First-principles data

We ran r²SCAN on Ba₂NiO₆Sn in Fm3̄m and found that its ρ_calc is 7.07 g/cm³, its E_compound − E_competing phases is 182 meV/atom, its E_coh per atom is 4.93 eV per atom and its N(EF) is 0.25 per eV per atom.
We ran spin-polarised G₀W₀@HSE06 (with PBE+U's spin-orbit coupling added) on AgCoF3 in R-3 (start: HSE06) and found that its Eg (HSE06+G0W0+SOC) is 4.36 eV, its conduction band edge spin splitting (HSE06+G0W0 with SOC) is 0.13 eV and its energy of the lowest unoccupied d state above the CBM (G0W0 on HSE06, with SOC) is 2.70 eV.
When AgBr₂FeO in P2₁/c (transition: Néel) is calculated with r2SCAN+U+rVV10 fit to orders, mean field, the mean-field T_N from exchange constants fitted to magnetic orderings is 686 K.
We ran GGA-PBE on LaBi2O4Cl in P4/mmm and found that its E_compound − E_competing phases is -48 meV/atom.
We ran GGA-PBE on B2O3 in I-42d and found that its ρ_calc is 1.04 g/cm³, its E_compound − E_competing phases is 18 meV/atom and its E_coh per atom is 6.74 eV per atom. Experimentally, B2O3 (amorphous) has a density of 1.8 g/cm³. Experimentally, B2O3 (phase not stated) has a cohesive energy of 6.18 eV per atom.
We ran r²SCAN on Fe2(NH3)2O3 in R32 and found that its magnetic moment is 0.00 Bohr magnetons per atom.
We ran r2SCAN+rVV10 on InCl in P4/nmm and found that its atomic volume is 28.4 Å^3/atom. In experiments on InCl (P213), the volume is 29.56 Å³/atom (diffraction).
When Al₂BeCu₂Zr in Cmmm is calculated with r²SCAN, the ρ_calc is 5.56 g/cm³, the E_coh per atom is 4.44 eV per atom and the N(EF) is 0.28 per eV per atom.
We ran r2SCAN+rVV10 on LiCuPd2Cl6 in P-1 and found that its ρ_calc is 3.98 g/cm³, its E_compound − E_competing phases is 44 meV/atom and its E_coh per atom is 3.20 eV per atom.
We ran r²SCAN on CsHgBO3 in C2/c and found that its atomic volume is 21.1 Å^3/atom.
When Br₆PtSn in R3̄ is calculated with vdW-DF-cx, the E_form is -0.41 eV per atom.
We ran r²SCAN on Bi₄Ni₃U₃ in I4̄3d and found that its atomic volume is 22.4 Å^3/atom.
When Mn2NiBe3 in P63/mmc is calculated with GGA-PBE, the calculated electronic band gap is 0.00 eV.
We ran r²SCAN on Li4WO5 in I4/m and found that its rigidity modulus is 76 GPa and its Young's modulus of elasticity is 179 GPa.
We ran GGA-PBE on CsF₅Tl₄ in Ama2 and found that its magnetic moment is 0.00 Bohr magnetons per atom.
We ran r²SCAN on Nb7N12 in P-6 and found that its ρ_calc is 7.43 g/cm³, its E_compound − E_competing phases is 203 meV/atom, its E_coh per atom is 6.25 eV per atom and its N(EF) is 0.22 per eV per atom.